First-principles data

Calculations on a Pd atom occupying a Cu lattice site (Pd_{Cu}) in intermetallic Ca3Cu2Al7 [C2/m] (1 of 6 replaced) with hybrid DFT (HSE06) yield an electronic DOS in a window of about ±0.4 eV centered on the Fermi energy of 0.329 states/eV per atom.

Calculations on the (010) surface of magnesium beryllium sulfide MgBe2S3 [Cc] (d_slab = 10.9 Å) with DFT (r2SCAN) yield a surface energy of 0.65 J m⁻².

With SOGGA, we obtain for the strontium lead telluride SrPb2Te3 [P-3m1] a heat of formation of -0.77 eV atom⁻¹.

Calculations on a Fe atom occupying an Ir lattice site (Fe_{Ir}) in D019 WIr3 (1 of 18 replaced) with DFT-PBEsol yield a substitutional energy of 0.20 eV.

With DFT (r2SCAN), we obtain for a Ni atom occupying an Au lattice site (Ni_{Au}) in intermetallic TiAu2 [I4/mmm] (1 of 18 replaced) an electronic DOS in a window of about ±0.4 eV centered on the Fermi energy of 0.525 states/eV per atom, a DOS spin polarization near E_F of 39.36 %, a total spin moment m_s of the cell of 3.882 Bohr magnetons and a highest spin magnetic moment among all atomic sites of 0.453 Bohr magnetons.

Calculations on a 2D sheet of hafnium tin sulfide Hf3SnS8 [P2/m] (layer count 1) with HISS yield an ionization potential of 7.61 eV.

Measurements on ZrMo2O8 (C2/c) find a = 11.424, b = 7.93, c = 7.461 Å (single crystal, 293 K, single-crystal X-ray diffraction, on the paper's own axes). With DFT (r2SCAN), we obtain for β-ZrMo2O8 a lattice parameter a of 11.48 angstrom, a b-axis lattice constant of 7.919 angstrom and a lattice constant c of 7.480 angstrom.

With DFT (r2SCAN), we obtain for MoCo8 [I4/mmm] a magnetic moment per atom of 1.47 μ_B/atom.

With DFT-PBEsol, we obtain for a Pt atom occupying a Be lattice site (Pt_{Be}) in beryllium oxide BeO [P4_2/mnm] (12.5% Pt doping) (remark: doubtful) a highest spin magnetic moment among all atomic sites of 0.883 Bohr magnetons.

Calculations on a neutral Ti antisite on the Ru site (Ti_{Ru}) in intermetallic Ti2RuPt5 [Pbam] (32-atom supercell) with r²SCAN+SOC yield an electronic DOS in a window of about ±0.4 eV centered on the Fermi energy of 0.542 states/eV per atom.

With DFT (r2SCAN), we obtain for the tantalum tungsten arsenide TaW5As6 [Amm2] an electronic DOS in a window of about ±0.4 eV centered on the Fermi energy of 0.516 states/eV per atom and a mixing energy relative to WAs and TaAs in the Cmcm structure of 12.51 meV/atom.

With BEEF-vdW, we obtain for a neutral Sn interstitial in AuSn5Sb4 [I4/mmm] (30-atom cell) an electronic DOS in a window of about ±0.4 eV centered on the Fermi energy of 0.489 states/eV per atom.

Calculations on a Nb atom occupying a Bi lattice site (Nb_{Bi}) in Bi2Si3O9 [P6_3/m] (1 of 4 replaced) with SCAN+rVV10 yield a total spin moment m_s of the cell of 1.999 Bohr magnetons and a highest spin magnetic moment among all atomic sites of 1.432 Bohr magnetons.

With r²SCAN+rVV10, we obtain for intermetallic HfCu2 [P6/mmm] an atomic volume of 14.6 Å^3/atom.

Calculations on a Sn atom occupying a Cu lattice site (Sn_{Cu}) in Cu2ZnGeTe4 [I-42m] (1 of 8 replaced) with TM yield a calculated energy gap between occupied and unoccupied states of 0.000 eV.

Calculations on FrAgSnCl5F [P1] with DFT (r2SCAN) yield an arithmetic mean of the Voigt and Reuss shear moduli of 4.50 GPa, an E_VRH of 12.01 GPa, a mixing energy relative to FrAgSnF6 and FrAgSnCl6 in the P312 structure of -18.58 meV/atom, a Poisson's ratio from the Hill-averaged bulk and shear moduli of 0.334, a polycrystalline longitudinal elastic wave velocity v_l of 2.190 km/s and a v_t (polycrystal) of 1.093 km/s.

With GW (G0W0 from PBE), we obtain for MgZnGa2Al2O8 [Imm2] a calculated width of the largest electronic gap close to E_F of 5.660 eV and a calculated energy gap between occupied and unoccupied states of 5.660 eV.

Calculations on the niobium vanadium oxide NbVO5 [P4/nmm] with optPBE-vdW yield a calculated band gap E_g of 1.80 eV.

Calculations on a Rh atom occupying a Mg lattice site (Rh_{Mg}) in NiAs-type MgTe [P6_3/mmc] (1 of 18 replaced) with DFT-PBEsol yield a total spin moment m_s of the cell of 0.998 Bohr magnetons and a highest spin magnetic moment among all atomic sites of 0.506 Bohr magnetons.

Calculations on the Pb3SeTe2(100) surface [Pmmn] (d_slab = 4.5 Å) with DFT-PBEsol yield an ionization potential of 4.56 eV.

Calculations on a neutral Pt monovacancy (V_{Pt}) in intermetallic MnPt2Cu5 [Pbam] (32-atom host supercell, chemical potentials taken from the elemental phases) with hybrid DFT (HSE06) (remark: doubtful: it includes the strain energy of another functional's geometry) yield an energy of formation of 2.17 eV.

Calculations on intermetallic Sr2InSn [P2_1/m] with MACE-MPA-0 (machine-learned potential) yield a compression modulus of 27 GPa.

With DFT (r2SCAN), we obtain for the (10-10) surface of hafnium palladium phosphide Hf2PdP2 [P6_3/mmc] (d_slab = 13.5 Å) an average nearest-neighbor distance of 2.456 angstrom, a vertical distance between the film's topmost and bottommost nuclei of 12.28 angstrom and a min. internuclear distance of 2.196 angstrom.

In experiments on AgAlS2 (chalcopyrite, I-42d), the band gap is 3.13 eV. With HSEsol, we obtain for the silver aluminum sulfide AgAlS2 [R-3m] a calculated direct gap E_g,dir of 3.087 eV.

With MACE-MPA-0 (machine-learned potential), we obtain for intermetallic Ir8Rh2Co [C2/m] a compression modulus of 379 GPa.

With DFT (r2SCAN), we obtain for Cu substituting for Hg in HgZnSe2 [I-42d] (1 in 10) a lattice parameter a of 5.909 angstrom, a lattice constant c of 11.61 angstrom, a mean dopant–neighbour distance over the 4 closest atoms of 2.429 angstrom and a relative change in mean atomic volume of -1.905 %.

With r²SCANh, we obtain for a neutral S antisite on the Te site (S_{Te}) in MoSTe [P-6m2] (54-atom supercell) a calculated energy gap between occupied and unoccupied states of 0.104 eV.

With OFR2, we obtain for a neutral Li-on-Nb antisite in LiBa3Nb2O9 [P-3m1] (30-atom cell) an electronic DOS in a window of about ±0.4 eV centered on the Fermi energy of 0.896 states/eV per atom.

Calculations on rubidium on the potassium site in KHO [P21/c] (1 in 24) with DFT (r2SCAN) yield a substitutional energy of 0.15 eV.

Calculations on CuPSe [Pnma] with r²SCAN+SOC (remark: doubtful: it includes the strain energy of another functional's geometry) yield a heat of formation of -0.19 eV atom⁻¹.

Calculations on a W atom occupying a Mo lattice site (W_{Mo}) (site 2 of 2) in intermetallic V5Mo3 [P4/mmm] (1 of 12 replaced) with HSEsol yield an electronic DOS in a window of about ±0.4 eV centered on the Fermi energy of 0.856 states/eV per atom.

Calculations on a neutral Y monovacancy (V_{Y}) in anti-CdCl2-type Y2C (C-rich environment, 36 atoms per supercell) with DFT (r2SCAN) yield an energy of formation of 2.70 eV.